Computed values

Formula & Symmetry & lab value & Method & Calculated VBM–CBM gap [eV] \\
\hline
Cs1 Ga1 Sb2 & C2/c & - & r2SCAN+rVV10 & 0.4 \\
monoclinic PtAu$_3$In$_2$ & #12 & - & r²SCAN & 0.0 \\
monoclinic Cu$_2$MgSiSe$_3$S & #8 & - & HSE & 2.2 \\
tetragonal FePaGe$_2$O$_8$ & #119 & - & HSE & 3.6 \\
triclinic Rb$_4$PbO$_4$ & #2 & - & r²SCAN & 2.1 \\
monoclinic CsTl$_2$NbF$_8$ & #10 & - & HSE & 3.8 \\
N4 Pu1 Sr3 & Fmm2 & - & r²SCAN & 0.1 \\
tetragonal Rh$_{14}$CuZn & #123 & - & r²SCAN & 0.0 \\
VP2O7 & P21 & - & HSE & 2.8 \\
rhombohedral Cm$_2$SeF$_4$ & #166 & - & HSE & 4.4 \\
CuFeF5 & P-1 & - & r2SCAN+U & 3.6 \\
RbK2BAs2 & C2/c & - & HSE & 2.1 \\
orthorhombic strontium stannate (SrSnO$_3$) & #20 & SrSnO3 (Pnma): band gap = 4.1 eV & HSE & 3.7 \\
C7H12INO & P-1 & - & HSE & 4.6 \\
sabinaite (Na$_4$Zr$_2$TiO$_4$(CO$_3$)$_4$) & - & - & HSE & 5.0 \\
tetragonal CsPb(BF$_4$)Cl$_2$ & #115 & - & HSE & 4.5 \\
rhombohedral BaCa$_2$LaAg$_4$ & #166 & - & r²SCAN & 0.0 \\
tetragonal SrMgB$_{12}$ & #123 & - & HSE & 0.8 \\
triclinic Tl$_3$MnCl$_6$ & #2 & - & r2SCAN+U+rVV10 & 0.4 \\
monoclinic ordered NaInSe$_{1.5}$S$_{0.5}$ & #5 & NaInSe1.5S0.5 (alloy, R-3m): band gap = 2.48 eV (optical reflectance) & HSE & 2.5 \\
CrPdAs & P-62m & - & r²SCAN & 0.0 \\
monoclinic Y$_2$MnCrO$_6$ & #14 & - & r2SCAN+U & 1.1 \\
monoclinic Sr$_2$InSbO$_6$ & #12 & Sr2InSbO6 (P21/c): band gap = 4.2 eV (powder, diffuse reflectance) & r²SCAN & 2.6 \\
tetragonal Cs$_3$Mg$_2$Br$_7$ & #139 & - & HSE & 4.5 \\